CuAu-ordered copper indium telluride (P$\bar{4}$m2)
functional: DFT-PBEsol
volume per atom: 30 Å³/atom
measured: CuInTe2 (I-42d): volume 29.33 Å³/atom (diffraction)

cubic lanthanum ferrite
functional: BLYP
volume per atom: 12 Å³/atom
measured: LaFeO3 (Pnma): volume 12.10 Å³/atom (50 K, diffraction)

VWB$_4$ (vanadium tungsten boride) (Immm)
functional: DFT-r2SCAN
volume per atom: 8 Å³/atom

Lu2MoO6 (I-42m)
functional: TM
volume per atom: 14 Å³/atom

ScZnAlO4 (R3m), -1.2% uniaxial strain along [0001]
functional: rVV10
volume per atom: 11 Å³/atom

TlInS (thallium indium sulfide) (Cmcm), -0.8% isotropic strain within the (001) plane
functional: DFT-HSE06
volume per atom: 29 Å³/atom

TaW$_5$ intermetallic (Cmmm), under 6 GPa
functional: DFT-HSE06
volume per atom: 16 Å³/atom

FeCo$_2$Mg$_4$ intermetallic (I4/mmm)
functional: DFT-r2SCAN
remark: doubtful: it relaxed to a cell whose proportions differ from the given one's by over 8%
volume per atom: 17 Å³/atom

Ga$_3$In$_2$Bi$_5$ intermetallic (I$\bar{4}$m2)
functional: PET-OMat-S (machine-learned potential)
volume per atom: 36 Å³/atom

SrSiF6 (R-3)
functional: vdW-DF3-opt1
volume per atom: 13 Å³/atom

tetragonal strontium carbide, -1.5% isotropic strain within the (001) plane
functional: DFT-r2SCAN
volume per atom: 19 Å³/atom
measured: unstrained SrC2 (I4/mmm): volume 19.09 Å³/atom (diffraction)

Sn$_3$Ge (tin germanide) (Fm$\bar{3}$m)
functional: DFT (LDA)
volume per atom: 23 Å³/atom